{"compound": "monoclinic In2GeSiO7", "space_group": "Cm, no. 8", "system": "(001)-plane biaxial strain: +2.4%", "method": "GGA-PBEsol", "calculated band gap [eV]": 2.21}
{"compound": "trigonal ordered In0.375Ga0.375Al0.25N", "space_group": "P3m1, no. 156", "method": "HSE06@PBE", "calculated band gap [eV]": 1.44}
{"compound": "monoclinic ordered AlP0.75As0.25", "space_group": "Cm, no. 8", "system": "uniaxial [010] strain of -2.4%", "method": "GLLB-SC", "conduction-band effective mass [m_e]": 0.33}
{"compound": "orthorhombic SrGa2Al2", "space_group": "Imm2, no. 44", "method": "PET-MAD-S 1.6 (machine-learned potential)", "volume [Å³/atom]": 21.4}
{"compound": "rhombohedral ordered Hf0.2Zr0.8Se2", "space_group": "R-3m, no. 166", "method": "GGA-PBEsol", "remark": "doubtful", "electronic DOS in a window of about ±0.4 eV centered on the Fermi energy [states/eV per atom]": 0.363}
{"compound": "monoclinic PdNi3SiGe3", "space_group": "Pm, no. 6", "method": "GGA-PBEsol", "formation enthalpy [eV atom⁻¹]": -0.43}
{"compound": "tetragonal ordered MgS0.4Se0.4Te0.2", "space_group": "I4mm, no. 107", "method": "PET-MAD-S 1.6 (machine-learned potential)", "lowest ω_opt(Γ) (< 0 if imaginary) [cm^-1]": 54.38}
{"compound": "WMoGe2Si2", "space_group": "Cm", "method": "revTPSS", "remark": "doubtful: it includes the strain energy of another functional's geometry", "formation enthalpy [eV atom⁻¹]": -0.37}
{"compound": "cubic Sr2TiMnO6", "space_group": "Fm-3m, no. 225", "system": "(001)-plane biaxial strain: -2.4%", "method": "LDA", "remark": "doubtful", "direction-averaged hole mass m_h (harmonic mean) [m_e]": 4.180, "strain energy [meV/atom]": 17.38}
{"compound": "hexagonal PdBi", "space_group": "P63/mmc, no. 194", "method": "GGA-PBE", "electronic DOS in a window of about ±0.2 eV centered on the Fermi energy [states/eV per atom]": 0.468, "average v_F [10⁵ m/s]": 8.488}
{"compound": "BaTiO3", "space_group": "Amm2", "system": "+2% biaxial strain in the (010) plane", "method": "HSE", "calculated band gap [eV]": 3.65, "observed": "unstrained BaTiO3 (P4mm): band gap 3.1 eV (single crystal)"}
{"compound": "orthorhombic NiAl6", "space_group": "Cmcm, no. 63", "method": "revPBE", "electronic DOS in a window of about ±0.4 eV centered on the Fermi energy [states/eV per atom]": 0.426}
{"compound": "TiAu4", "space_group": "I4/m", "method": "LDA", "remark": "doubtful", "electronic DOS in a window of about ±0.2 eV centered on the Fermi energy [states/eV per atom]": 0.483}
{"compound": "β-WB", "system": "at 20 GPa", "method": "MS2", "calculated band gap [eV]": 0.00, "observed": "WB (Cmcm) at ambient pressure: band gap 0 eV (a metal, no gap)"}
{"compound": "tetragonal Sr2NbTiO6", "space_group": "P4/mmm, no. 123", "method": "MACE-MPA-0 (machine-learned potential)", "remark": "without LO-TO splitting", "highest-frequency Γ mode without LO–TO splitting [cm^-1]": 643}
{"compound": "tetragonal ordered BaZr0.5Ti0.5O3", "space_group": "P4/mmm, no. 123", "system": "at 10 GPa", "method": "rigid-ion Morse (force field)", "volume [Å³/atom]": 13.2}
{"compound": "hexagonal ordered W0.5Mo0.5S2", "space_group": "P-6m2, no. 187", "method": "PBE+D3(BJ)", "direction-averaged hole mass m_h (harmonic mean) [m_e]": 0.674}
{"compound": "orthorhombic ZrMo3S8", "space_group": "Pmm2, no. 25", "system": "under biaxial strain of +2.4% in the (010) plane, other dimensions fixed", "method": "PBE+D3(BJ)", "remark": "doubtful: the average over energy may be far from the value at the Fermi level itself, and can even change the other way", "electronic DOS in a window of about ±0.4 eV centered on the Fermi energy [states/eV per atom]": 0.311}
{"compound": "half-Heusler NiMnSb", "system": "at 20 GPa", "method": "r²SCAN", "net magnetic moment μ [μB per atom]": 1.33, "observed": "NiMnSb (C1_b half-Heusler, F-43m) at ambient pressure: saturation moment per atom 1.33 μB"}
{"compound": "orthorhombic AuCuSn2", "space_group": "Imm2, no. 44", "method": "GGA-PBE", "electronic DOS in a window of about ±0.2 eV centered on the Fermi energy [states/eV per atom]": 0.339}
{"compound": "MoSeS", "space_group": "P-3m1", "system": "+1.2% biaxial strain in the (0001) plane", "method": "PBE+D3(BJ)", "remark": "without LO-TO splitting", "highest-frequency Γ mode without LO–TO splitting [cm^-1]": 436, "observed": "MoSeS (Janus 2H-type monolayer, P3m1): highest zone-centre phonon 441 cm⁻¹ (monolayer, 298 K, Raman)"}
{"compound": "NaCl-type SmO", "system": "at 3 GPa", "method": "LAK", "volume [Å³/atom]": 16.3, "observed": "SmO (Fm-3m) at ambient pressure: volume 15.52 Å³/atom (diffraction)"}
{"compound": "zincblende ZnS", "system": "(111)-plane biaxial strain: -1%", "method": "r²SCAN", "unit cell dimension a [Å]": 5.362, "crystallographic density D_x [g/cm³]": 4.198, "nearest-neighbor distance averaged over all atoms [Å]": 2.320, "d_min(Zn–first shell) [Å]": 2.320, "maximum first-shell Zn–neighbour separation r_max [Å]": 2.328, "strain along the (111) plane normal [%]": 0.613, "observed": "unstrained ZnS (cubic, F-43m): a = 5.409 Å; unstrained ZnS (sphalerite, F-43m): density 4 g/cm³ (natural, 1.18 wt% Fe)"}
{"compound": "delafossite ScCuO2", "space_group": "R-3m, no. 166", "system": "shear strain of +2.25% between the [11-20] and [1-100] directions", "method": "HSE06+D3(BJ)-ATM", "calculated band gap [eV]": 3.54, "observed": "unstrained ScCuO2 (3-layer polytype, R-3m): optical gap 3.88 eV (powder, UV-vis absorption spectra)"}